DFT results

BaBi2HfO6 (R3)
functional: MACE-MPA-0+D3(BJ) (machine-learned potential)
Hill-averaged shear modulus G$_H$: 12.96 GPa
aggregate Young's modulus Y (VRH): 37.34 GPa
elastic stiffness coefficient c$_{11}$: 160.1 GPa
elastic stiffness coefficient c$_{12}$: 142.9 GPa
elastic stiffness coefficient c$_{13}$: 76.28 GPa
elastic stiffness coefficient c$_{33}$: 106.2 GPa

Au$_2$Pt$_7$ (P-31m, #162), on the lattice of Ru2Pt7
functional: MACE-MPA-0 (machine-learned potential)
Hill-averaged shear modulus G$_H$: 67.48 GPa
aggregate Young's modulus Y (VRH): 188.3 GPa
elastic stiffness coefficient c$_{11}$: 412.9 GPa
elastic stiffness coefficient c$_{12}$: 258.9 GPa
elastic stiffness coefficient c$_{13}$: 235.4 GPa
elastic stiffness coefficient c$_{33}$: 414.8 GPa

Ti4MoRh3 (P4/mmm)
functional: PET-OMat-S (machine-learned potential)
Hill-averaged shear modulus G$_H$: 32.93 GPa
aggregate Young's modulus Y (VRH): 93.02 GPa
elastic stiffness coefficient c$_{11}$: 204.3 GPa
elastic stiffness coefficient c$_{12}$: 196.7 GPa
elastic stiffness coefficient c$_{13}$: 122.0 GPa
elastic stiffness coefficient c$_{33}$: 307.5 GPa

BeCu$_2$SiTeSe$_3$ (P1, #1)
functional: PET-MAD-S 1.6 (machine-learned potential)
Hill-averaged shear modulus G$_H$: 32.63 GPa
aggregate Young's modulus Y (VRH): 83.91 GPa
ν$_H$: 0.286
aggregate compressional wave velocity V$_P$: 4.559 km s⁻¹
polycrystalline transverse sound velocity: 2.497 km s⁻¹
Θ$_D$ (elastic): 300.6 K

ScIn$_3$Se$_4$Te$_2$ (Cm, #8)
functional: PET-OMat-S+D3(BJ) (machine-learned potential)
Hill-averaged shear modulus G$_H$: 14.69 GPa
aggregate Young's modulus Y (VRH): 38.68 GPa
ν$_H$: 0.317

Sc2PtAgAl4 (#38)
functional: SevenNet-0 (machine-learned potential)
Hill-averaged shear modulus G$_H$: 21.61 GPa
aggregate Young's modulus Y (VRH): 60.26 GPa
ν$_H$: 0.394
aggregate compressional wave velocity V$_P$: 4.612 km s⁻¹
polycrystalline transverse sound velocity: 1.927 km s⁻¹
Θ$_D$ (elastic): 248.3 K

PtPd$_3$P (C2/m, #12)
functional: PET-MAD-S 1.6 (machine-learned potential)
Hill-averaged shear modulus G$_H$: 41.11 GPa
aggregate Young's modulus Y (VRH): 113.7 GPa
ν$_H$: 0.383
aggregate compressional wave velocity V$_P$: 4.260 km s⁻¹
polycrystalline transverse sound velocity: 1.857 km s⁻¹
Θ$_D$ (elastic): 252.1 K

FePdPt$_2$Ni$_4$ (P-4m2, #115)
functional: PET-OMat-S (machine-learned potential)
Hill-averaged shear modulus G$_H$: 78.53 GPa
aggregate Young's modulus Y (VRH): 205.0 GPa
elastic stiffness coefficient c$_{11}$: 234.1 GPa
elastic stiffness coefficient c$_{12}$: 146.3 GPa
elastic stiffness coefficient c$_{13}$: 139.4 GPa
elastic stiffness coefficient c$_{33}$: 260.1 GPa

Mg$_2$Y$_3$In (Cmmm, #65)
functional: MACE-MPA-0 (machine-learned potential)
Hill-averaged shear modulus G$_H$: 27.21 GPa
aggregate Young's modulus Y (VRH): 68.82 GPa
ν$_H$: 0.265
aggregate compressional wave velocity V$_P$: 4.403 km s⁻¹
polycrystalline transverse sound velocity: 2.491 km s⁻¹
Θ$_D$ (elastic): 274.4 K

Mn3FePt4 (P4/mmm)
functional: PET-OMat-S (machine-learned potential)
remark: not the ground state
Hill-averaged shear modulus G$_H$: 74.57 GPa
aggregate Young's modulus Y (VRH): 194.4 GPa
elastic stiffness coefficient c$_{11}$: 271.6 GPa
elastic stiffness coefficient c$_{12}$: 85.92 GPa
elastic stiffness coefficient c$_{13}$: 131.9 GPa
elastic stiffness coefficient c$_{33}$: 241.7 GPa

Au$_3$Bi (Pmmn, #59)
functional: MACE-MPA-0 (machine-learned potential)
Hill-averaged shear modulus G$_H$: 15.47 GPa
aggregate Young's modulus Y (VRH): 43.88 GPa
ν$_H$: 0.418
aggregate compressional wave velocity V$_P$: 2.670 km s⁻¹
polycrystalline transverse sound velocity: 1.004 km s⁻¹
Θ$_D$ (elastic): 121.7 K

BeO (Fm-3m, #225)
functional: N12
Hill-averaged shear modulus G$_H$: 189.8 GPa
aggregate Young's modulus Y (VRH): 456.5 GPa
elastic stiffness coefficient c$_{11}$: 368.6 GPa
elastic stiffness coefficient c$_{12}$: 199.2 GPa
elastic stiffness coefficient c$_{44}$: 323.0 GPa
measured: BeO (P63mc): shear modulus = 168 GPa (isotropic average of measured elastic constants); BeO (wurtzite, P63mc): Young's modulus = 310 GPa (ceramic, 298 K)